[DFT (PBEsol)] RbBe₂BO₃F₂ (#155): lattice constant a = 4.448 Å, lattice constant c = 19.81 Å, density = 2.940 g/cm³, mean distance to the nearest neighbour = 1.609 Å, shortest distance from F to its first shell of neighbours = 1.536 Å, longest distance from F to its first shell of neighbours = 1.536 Å; vs experimental value: a = 4.434, c = 19.758 Å (R32, single crystal, X-ray diffraction)
[AM05] CoPtAgAl (F-43m): volume = 13.8 Å³/atom
[HSE06 hybrid DFT] Zn₃Hg₃S₃TeSe₂ (#157): theoretical band gap = 1.19 eV
[rigid-ion Morse (force field)] Ba₂TiSnO₆ (#38), +2.4% uniaxial strain along [100] (remark: doubtful): volume = 13.6 Å³/atom
[Tersoff (force field)] ordered Si₀.₅Ge₀.₅ (#156), at 3 GPa: lowest optical phonon at the zone centre (negative if imaginary) = 86.18 cm⁻¹
[DFT (PBEsol)] Ba₂ZrTiO₆ (#225): static dielectric constant = 103.6
[DFT (PBEsol)] zinc-blende InAs, -1.5% uniaxial strain along [111]: volume = 28.0 Å³/atom; vs experimental value: unstrained InAs (F-43m): volume 27.79 Å³/atom (diffraction)
[optB88-vdW] MnFe2Pd3Ni6 (Pmm2), +2.4% biaxial strain in the (001) plane, other dimensions held: net magnetic moment = 1.19 μB/atom
[DFT-LDA] Sr2SnPbO6 (I4/m): volume = 13.8 Å³/atom
[DFT (PBEsol)] Si₄C₃Ge (#115): bulk modulus = 167 GPa
[PBE+U] Gd₂Ir₃Ga₉ (#63): lattice constant a = 13.16 Å, lattice constant b = 7.633 Å, lattice constant c = 9.560 Å
[GLLB-SC] InGaAl₄P₆ (#21): hole mass (harmonic mean over directions) = 0.348 m_e
[PET-OMat-S (machine-learned potential)] Ti₃NbSi₈ (#8): bulk modulus = 136 GPa
[r2SCAN meta-GGA] Y6ScGaN8 (R-3m): volume = 13.6 Å³/atom
[DFT (PBE)] Pt₂TlS₃ (#164): volume = 23.4 Å³/atom
[DFT (PBEsol)] LaTa3O9 (C2/m), +1.6% uniaxial strain along [001], other dimensions held: theoretical smallest direct gap = 2.422 eV
[TPSS] SrCaTa2O6 (Amm2): theoretical band gap = 0.00 eV
[DFT (PBE)] ErV₂SiC (#63): formation energy = -0.49 eV/atom
[DFT-LDA] HfGeO4 (Pmmn): mean electron effective mass = 0.35 m_e
[DFT (PBE)] PtNiAl₄ (#97): density = 6.550 g/cm³, mean distance to the nearest neighbour = 2.567 Å, lattice constant a = 6.025 Å, lattice constant c = 5.053 Å, mean distance from the Ni site to its 10 nearest neighbours = 2.575 Å
[DFT (PBE)] MnFe₄Pd₂Ni₃ (#99), +2.25% uniaxial strain along [100], other dimensions held: net magnetic moment = 1.76 μB/atom
[DFT (PBEsol)] MgHg₂Zn₂O₅ (#12) (remark: doubtful: it includes the strain energy of another functional's geometry): formation energy = -1.08 eV/atom
[r2SCAN+rVV10] SnGeSTe (R3m), +2.25% shear strain between [1-100] and [0001]: hole mass (harmonic mean over directions) = 0.109 m_e, energy relative to the unstrained cell = 1.411 meV/atom, shear stress = 0.765 GPa
[r2SCAN meta-GGA] TiNb₃O₈ (#71), -3% biaxial strain in the (001) plane: lattice constant a = 5.763 Å, lattice constant b = 6.526 Å, lattice constant c = 6.961 Å, density = 5.767 g/cm³, mean distance to the nearest neighbour = 1.942 Å, shortest distance from Ti to its first shell of neighbours = 1.917 Å